When SrCu2O2 (space group I41/amd) is calculated with hybrid DFT (HSE06), the formation energy from the elements is -1.44 eV atom⁻¹.

We ran hybrid DFT (HSE06) on Cd4ZnO5 (space group R3m, no. 160) and found that its formation energy from the elements is -1.07 eV atom⁻¹.

We ran DFT (r2SCAN) on TlIn5S6 (space group P21/m, no. 11) and found that its formation energy from the elements is -0.71 eV atom⁻¹.

When BaCu6Ge2S8 (space group Pbcm, no. 57) is calculated with hybrid DFT (HSE06), the formation energy from the elements is -0.67 eV atom⁻¹.

When CaAs2S2F4 (space group I4/mmm) is calculated with DFT (r2SCAN), the formation energy from the elements is -1.83 eV atom⁻¹.

When platinum disulfide (space group P-3m1, no. 164) is calculated with vdW-DF-cx, the formation energy from the elements is -0.41 eV atom⁻¹. Experimentally, it has a formation enthalpy of -108.8 kJ/mol.

We ran DFT (r2SCAN) on Li2Fe2W3O12 (space group Pbcn, no. 60) and found that its formation energy from the elements is -2.14 eV atom⁻¹.

We ran r2SCAN+U on Ni8GaB15O32 (space group P1, no. 1) and found that its formation energy from the elements is -2.21 eV atom⁻¹.

We ran r2SCANh on Sr16TiGe15O48 (space group Fm-3m) and found that its formation energy from the elements is -2.52 eV atom⁻¹.

When Pt7In (space group Fm-3m, no. 225) is calculated with DFT (r2SCAN), the formation energy from the elements is -0.21 eV atom⁻¹.

When mercurous tungstate (space group C2/c, no. 15) is calculated with DFT (r2SCAN), the formation energy from the elements is -1.50 eV atom⁻¹. When Hg2WO4 (phase not stated) is measured, the formation enthalpy is -958 kJ/mol, or -1.42 eV/atom (298 K).

We ran r2SCAN+rVV10 on FeSb3O7 (space group P21) and found that its formation energy from the elements is -1.47 eV atom⁻¹.

We ran DFT (r2SCAN) on HfSi2O6 (space group C2/c, no. 15) and found that its formation energy from the elements is -3.23 eV atom⁻¹.

We ran HSEsol on Ag40GeSi7O32 (space group Cm) and found that its formation energy from the elements is -0.87 eV atom⁻¹.

We ran DFT (r2SCAN) on Cu16Zn7CrSn8Se24S8 (space group P1) and found that its formation energy from the elements is -0.48 eV atom⁻¹.

When Pb2O3 (space group P21/c) is calculated with r2SCAN+rVV10, the formation energy from the elements is -1.15 eV atom⁻¹. When it is measured, the formation enthalpy is -491.7 kJ/mol, or -1.019 eV/atom (298 K).

When NaTa3O8 (space group P21/m, no. 11) is calculated with DFT (r2SCAN), the formation energy from the elements is -2.86 eV atom⁻¹.

We ran rev-vdW-DF2 on tantalum triselenide (space group P21/m, no. 11) and found that its formation energy from the elements is -0.68 eV atom⁻¹.

When Ba2Ru3O8 (space group C2/m, no. 12) is calculated with DFT (r2SCAN), the formation energy from the elements is -1.78 eV atom⁻¹.

We ran hybrid DFT (HSE06) on CdZnSe2 (space group P-4m2) and found that its formation energy from the elements is -0.80 eV atom⁻¹.

When LiCuIn2Se4 (space group I-4, no. 82) is calculated with r2SCAN+rVV10, the formation energy from the elements is -0.78 eV atom⁻¹.

When BaCa2MgSi2O8 (space group P-3) is calculated with DFT (r2SCAN), the formation energy from the elements is -3.27 eV atom⁻¹.

We ran DFT (r2SCAN) on L10 iron platinum (space group P4/mmm, no. 123) and found that its formation energy from the elements is -0.34 eV atom⁻¹. In the lab, FePt (P4/mmm) shows a formation enthalpy of -45.9 kJ/mol (give or take 0.02).

When EuGa2Te4 (space group Cccm, no. 66) is calculated with r2SCAN+rVV10, the formation energy from the elements is -0.85 eV atom⁻¹.